In experiments on PtS (P42/mmc), a = 3.47, c = 6.11 Å (cooperite, tetragonal) and the density is 10.25 g/cm³ (tetragonal, 298 K). PBE predicts that tetragonal PtS has an a of 3.530 Å, a cell parameter along the c axis of 6.108 Å, a density of 9.913 g/cc and an average distance from each atom to its closest neighbor of 2.334 Å.
r2SCAN gives In2TeSe (Cm) a CBM effective mass of 0.10 m_0.
LDA predicts that trigonal Ru-Mo compound RuMo<sub>2</sub> (P-3m1, No. 164) has a theoretical E<sub>g</sub> of 0.0 eV.
In experiments on unstrained SrRuO3 (Pnma), the volume is 12.08 Å³/atom (diffraction). PBE predicts that orthorhombic strontium ruthenium oxide SrRuO<sub>3</sub> (Imma, No. 74) (+1.5% biaxial strain in the (001) plane) has an average volume per atom of 13 Å³ per atom.
LDA predicts that ScGa2AlN4 (Pm) has a density of 4.806 g/cc, an average distance from each atom to its closest neighbor of 1.915 Å, an a of 5.132 Å, a cell parameter along the b axis of 3.214 Å, a cell parameter along the c axis of 5.600 Å and a cell angle beta (conventional cell) of 90.11 deg.
LDA (VWN) gives rhombohedral magnesium cobalt oxide MgCoO<sub>2</sub> (R-3m, No. 166) a net spin moment of 0.8 Bohr magnetons per atom.
PBEsol gives PdAu4 (C2/m) (+3% biaxial strain in the (010) plane, other dimensions held) a mean in-plane stress (negative in compression) of 9.450 GPa.
optB88-vdW predicts that SnSiO4 (I-4) has a bulk modulus B of 26 GPa.